Task: estimate the r²SCANh result for La3SbO7 [Cmcm, #63].
Answer: theoretical energy band gap 4.58 eV

Q: What does DD-r²SCANH with spin-orbit coupling give for AgHg2BS4 [Pmn2_1, #31]?
A: The theoretical energy band gap is 1.72 eV.

Q: What does hybrid DFT (HSE06) give for K3NaW2O8 [C2/c]?
A: The theoretical energy band gap is 6.63 eV.

Task: estimate the evGW0 result for bixbyite In2O3 [Ia-3].
Answer: theoretical energy band gap 3.05 eV
When In2O3 (Ia-3) is measured, the optical gap is 3.75 eV (direct, undoped).

Task: estimate the B3LYP result for Ba7NiTa16O48 [C2] (no spin).
Answer: theoretical energy band gap 3.86 eV

Task: estimate the hybrid DFT (HSE06) result for YCu2ScTe4 [P3m1].
Answer: theoretical energy band gap 0.95 eV

Q: What does r²SCAN+rVV10 give for SrZn2As2 [Pnma, #62]?
A: The theoretical energy band gap is 0.80 eV.

Task: estimate the DFT (r2SCAN) result for ScIn2Sn [P4/mmm, #123].
Answer: theoretical energy band gap 0.00 eV

Q: What does DD-RSH-CAM give for olivine Er2ZnS4 (remark: 4f levels left out)?
A: The theoretical energy band gap is 3.85 eV.

Q: What does DFT (r2SCAN) give for Y5Ag2Si2 [Cmce, #64]?
A: The theoretical energy band gap is 0.00 eV.

Q: What does r²SCAN0 give for Mg7ZnSc16O32 [P-43m]?
A: The theoretical energy band gap is 6.88 eV.

Q: What does DFT (r2SCAN) give for Pb3SiO5 [P2_1, #4]?
A: The theoretical energy band gap is 2.60 eV.

Task: estimate the r²SCAN+rVV10 result for CuGa2AsTe2 [I-4m2, #119].
Answer: theoretical energy band gap 0.40 eV

Q: What does DFT (r2SCAN) give for KCu3O4 [Cmmm]?
A: The theoretical energy band gap is 0.00 eV.

Task: estimate the hybrid DFT (HSE06) result for Sc2InSe [P6_3/mmc, #194].
Answer: theoretical energy band gap 0.00 eV

Task: estimate the hybrid DFT (HSE06) result for LuBi15Nb16O64 [P1, #1].
Answer: theoretical energy band gap 3.84 eV

Task: estimate the DFT (LDA) result for MgTi35 [P-6m2, #187].
Answer: theoretical energy band gap 0.00 eV

Q: What does hybrid DFT (HSE06) give for RuIn7Ga8Sb16 [I-42m, #121]?
A: The theoretical energy band gap is 0.09 eV.

Task: estimate the DD-RSH-CAM with spin-orbit coupling result for LiNbO3-type zinc metastannate [R3c, #161].
Answer: theoretical energy band gap 4.37 eV
In experiments on ZnSnO3 (R3c), the band gap is 3.4 eV.

Task: estimate the hybrid DFT (HSE06) result for HfAl8C7 [R-3m, #166].
Answer: theoretical energy band gap 0.55 eV

Task: estimate the r²SCAN+rVV10 result for Sb4Te3Se3 [Cm, #8].
Answer: theoretical energy band gap 0.23 eV
Experimentally, Sb2Se1.5Te1.5 (alloy) has an optical gap of 0.09 eV (optical properties).

Q: What does r²SCAN+rVV10 give for Al2CS [I-42d, #122]?
A: The theoretical energy band gap is 2.02 eV.

Q: What does DFT (r2SCAN) give for Ba4AuSn11O16 [P1, #1]?
A: The theoretical energy band gap is 0.00 eV.

Task: estimate the DFT (r2SCAN) result for orthorhombic bismuth trifluoride (no spin).
Answer: theoretical energy band gap 5.32 eV

Q: What does hybrid DFT (HSE06) give for Ag3GeP7 [P2_1/m, #11]?
A: The theoretical energy band gap is 0.77 eV.

Q: What does hybrid DFT (HSE06) give for Hf2Ru3Sb2 [R3m]?
A: The theoretical energy band gap is 1.11 eV.

Q: What does r²SCANh give for Hg2GeTe4 [I-4, #82]?
A: The theoretical energy band gap is 0.92 eV.
Experiment gives it a band gap of 0.4 eV (polycrystal, Goldsmid-Sharp estimate from the measured Seebeck maximum).

Task: estimate the hybrid DFT (HSE06) result for Lu2PtN2 [I4/mmm, #139].
Answer: theoretical energy band gap 0.00 eV

Q: What does DFT (r2SCAN) give for GeSCl2 [Pnna]?
A: The theoretical energy band gap is 3.55 eV.

Q: What does DFT (r2SCAN) give for NaTa2N3 [P-3m1, #164]?
A: The theoretical energy band gap is 0.00 eV.

Task: estimate the DD-RSH-CAM with spin-orbit coupling result for NaGaTe2 [I4/mcm, #140].
Answer: theoretical energy band gap 1.00 eV

Task: estimate the r²SCANh result for Rb16Li8GaAl7H48 [C2/m, #12].
Answer: theoretical energy band gap 3.39 eV